Simulation summary

compound & space group & system & method & remark & top zone-centre optical mode [cm^-1] & measured \\
\hline
ZrAl$_{2}$BaO$_{6}$ & P4/mmm & - & MACE-MPA-0 (machine-learned potential) & without LO-TO splitting & 831 & - \\
Ru$_{2}$PbSrO$_{6}$ & I$\bar{4}$2m & - & MACE-MPA-0 (machine-learned potential) & without LO-TO splitting & 557 & - \\
MgSrSe$_{2}$ & R$\bar{3}$m & +1.5% biaxial strain in the (0001) plane & PET-OMat-S+D3(BJ) (machine-learned potential) & without LO-TO splitting & 252 & - \\
VTi$_{3}$Si$_{2}$Ge$_{2}$ & Pmmm & at 12 GPa & r²SCAN & without LO-TO splitting & 404 & - \\
PtSSe & - & 2D form & PET-OMAD-S (machine-learned potential) & without LO-TO splitting & 317 & - \\
cubic perovskite CaNbO3 & Pm-3m & - & r²SCAN & without LO-TO splitting & 655 & - \\
t-selenium & - & +2% biaxial strain in the (0001) plane & r2SCAN+D3(BJ) & without LO-TO splitting & 240 & unstrained Se (trigonal, P3121): highest zone-centre phonon 29.5 meV (A1 mode, Raman) \\
HgMg$_{2}$O$_{3}$ & Immm & - & SevenNet-l3i5 (machine-learned potential) & without LO-TO splitting & 485 & - \\
gallium phosphide & - & - & r²SCAN & without LO-TO splitting & 361 & highest zone-centre phonon 364.8 cm⁻¹ (far-infrared ellipsometry) \\
ScCu2 & I4/mmm & +1.6% biaxial strain in the (001) plane & PET-MAD-S 1.6 (machine-learned potential) & without LO-TO splitting & 256 & - \\
Cu$_{2}$Th & P6/mmm & - & r²SCAN & without LO-TO splitting & 191 & - \\
GeSi3 & P3m1 & - & PET-OMat-S (machine-learned potential) & without LO-TO splitting & 483 & Si0.75Ge0.25 (diamond-type random alloy, Fd-3m): highest zone-centre phonon 502 cm⁻¹ (film, 300 K, Raman scattering) \\
ordered Si$_{0.5}$Ge$_{0.5}$ & R$\bar{3}$m & +2% uniaxial strain along [11-20], other dimensions held & Tersoff (force field) & without LO-TO splitting & 494 & Si0.5Ge0.5 (diamond-type random alloy, Fd-3m): highest zone-centre phonon 490 cm⁻¹ (film, 300 K, Raman scattering) \\
ordered Zn$_{0.5}$Hg$_{0.5}$Se & P$\bar{4}$m2 & - & PET-OMAD-S (machine-learned potential) & without LO-TO splitting & 204 & - \\
ordered Cs$_{0.5}$Na$_{0.5}$PbI$_{3}$ & P4/mmm & - & PET-OMAD-S (machine-learned potential) & without LO-TO splitting & 121 & - \\
alpha-lithium aluminate & - & +0.8% uniaxial strain along [1-100] & CHGNet 0.3.0+D3(BJ) (machine-learned potential) & without LO-TO splitting & 641 & - \\
Ti3Hf2C2N3 & R3m & - & PET-OMat-S (machine-learned potential) & without LO-TO splitting & 687 & - \\
Hg3SSe2 & I-4m2 & - & r²SCAN & without LO-TO splitting & 229 & - \\
TlLuPI & R3m & -3.6% biaxial strain in the (0001) plane, other dimensions held & PBE+D3(BJ) & without LO-TO splitting & 285 & - \\
AgNaCl$_{2}$ & P3m1 & - & MACE-MPA-0 (machine-learned potential) & without LO-TO splitting & 211 & - \\
CsCd4As3 & P4/mmm & - & GGA-PBE & without LO-TO splitting & 175 & - \\
ordered Sn$_{0.5}$Ge$_{0.5}$Se & - & 2D form, +1% uniaxial strain along a shortest lattice vector & LDA & without LO-TO splitting & 226 & - \\
Li6S2HI & C2 & - & GGA-PBEsol & without LO-TO splitting & 1038 & - \\
Ta$_{3}$Sr$_{2}$BaO$_{9}$ & P4/mmm & - & MACE-MPA-0 (machine-learned potential) & without LO-TO splitting & 573 & - \\